Compound & Space group & System & Theory & Result & measured \\
\hline
AuAlS2(11-20) slab & P63/mmc & - & r2SCAN meta-GGA & E_surf 0.5 J m-2 & - \\
Li2TiBr2Cl4 & P42/mnm & - & HSE06 hybrid DFT & calculated direct gap E_g^dir 2.73 eV; calculated E_gap with SO coupling 2.71 eV & - \\
Ca3MgZrO6 & R-3c & - & HSE06 hybrid DFT & calculated direct gap E_g^dir 5.85 eV & - \\
CaPt & P4/mmm & - & r2SCAN meta-GGA & crystal density 9.42 g/cm3; energy above the convex hull of competing phases 50 meV atom⁻¹; cohesive energy 4.80 eV per atom; DOS at E_F 0.26 per eV per atom & - \\
CuInTe2 & I-42d & - & r²SCAN+rVV10 & atomic volume 30 Å³/atom & volume = 29.33 Å³/atom (diffraction) \\
Ba3Si4Se & I4/mcm & - & r2SCAN meta-GGA & total magnetic moment per atom 0.0 μB per atom & - \\
CeThO4(111) slab & I41/amd & - & r²SCAN+rVV10 & E_surf 1.3 J m-2 & - \\
Ba24Sb7H(BO3)8 & Cm & - & HSEsol & calculated VBM–CBM gap 0.8 eV & - \\
HfNb3Se2 & P4mm & - & r²SCAN+rVV10 & rigidity modulus 45 GPa; tensile modulus 112 GPa & - \\
Sc2O2Te & I4/mmm & - & r2SCAN meta-GGA & rigidity modulus 45 GPa; tensile modulus 118 GPa & - \\
MgPt(101) slab & P4/mmm & slab: large & r2SCAN meta-GGA & energy of hydrogen adsorption with the regularized-restored SCAN (r²SCAN) functional -0.64 eV; r2SCAN E_ad(CO) -1.53 eV; r²SCAN adsorption energy difference ΔE_H − ΔE_CO 0.89 eV & - \\
wurtzite AlAs(10-10) slab & P63mc & - & r²SCAN+rVV10 & CBM depth below vacuum (semi-local functional) 3.48 eV; ionization potential (semilocal DFT) 5.57 eV & AlAs (F-43m): electron affinity = 3.5 eV (300 K), ionisation energy = 6 eV \\
L12 LaSn3(110) slab & Pm-3m & - & PET-MAD & ΔE_ads of undissociated NH3 (relaxed and computed with an ML potential) -0.78 eV & - \\
Rb2CaHfO4 & P2/c & - & an estimate of Ce³⁺'s light (r²SCAN+U ΔSCF and a learned potential's force constants, scaled to measurement) & estimated Ce³⁺ 5d→4f emission energy 1.92 eV & - \\
TaS3 & P21/m & - & r²SCAN+rVV10 & total magnetic moment per atom 0.0 μB per atom & - \\
La2IrO6(011) slab & P21/c & - & r2SCAN meta-GGA & E_surf 0.7 J m-2 & - \\